{"compound": "Cl1 O1 Pu1", "space_group": "P4/nmm", "method": "PBEsol", "atomic volume [A^3/atom]": 17.2, "expt.": "volume = 18.22 Å³/atom (diffraction)"}
{"compound": "Al1 C2 Fe2 Ga1 La4", "space_group": "I4/mmm", "method": "r2SCAN", "atomic volume [A^3/atom]": 22.0}
{"compound": "C1 Na1", "space_group": "Immm", "method": "r²SCAN+D3(BJ)", "atomic volume [A^3/atom]": 17.2, "expt.": "volume = 18.05 Å³/atom (diffraction)"}
{"compound": "BiIn3S6", "space_group": "P21/m", "method": "r2SCAN", "atomic volume [A^3/atom]": 24.1}
{"compound": "Y1 Zn6 Zr5", "space_group": "Immm", "method": "PET-MAD-S 1.6 (machine-learned potential)", "atomic volume [A^3/atom]": 19.0}
{"compound": "Hf3Zr2S2Se8", "space_group": "Cm", "method": "r²SCAN+D3(BJ)", "atomic volume [A^3/atom]": 24.8}
{"compound": "Cd1 O4 Ti1 Tl2", "space_group": "I-4", "method": "r2SCAN", "atomic volume [A^3/atom]": 18.5}
{"compound": "TaSn3S8", "space_group": "C2/m", "method": "rVV10", "atomic volume [A^3/atom]": 23.2}
{"compound": "As1 Mo3 P6 Sb1 W1", "space_group": "Cm", "method": "HSE06", "atomic volume [A^3/atom]": 15.5}
{"compound": "Ca1 Ga2 Mg1", "space_group": "Fm-3m", "method": "PBEsol", "atomic volume [A^3/atom]": 20.8}
{"compound": "Al3 Ir6 Nb2 Si1", "space_group": "I4mm", "method": "MACE-MPA-0 (machine-learned potential)", "atomic volume [A^3/atom]": 14.3}
{"compound": "Ca4MgCdP2As2", "space_group": "Cm", "method": "PBEsol", "atomic volume [A^3/atom]": 23.9}
{"compound": "Cd2 Mg1 S1 Te2", "space_group": "Cm", "method": "r²SCAN+D3(BJ)-ATM", "atomic volume [A^3/atom]": 30.6}
{"compound": "N1 Ni6 Zn2", "space_group": "Fm-3m", "method": "PBEsol", "atomic volume [A^3/atom]": 10.4}
{"compound": "As1 Ca1 Ni2 Si1", "space_group": "I4mm", "method": "PET-OMat-S (machine-learned potential)", "atomic volume [A^3/atom]": 15.9}
{"compound": "Ga1 Na1 Se2", "space_group": "I-42d", "method": "SOGGA", "atomic volume [A^3/atom]": 25.6}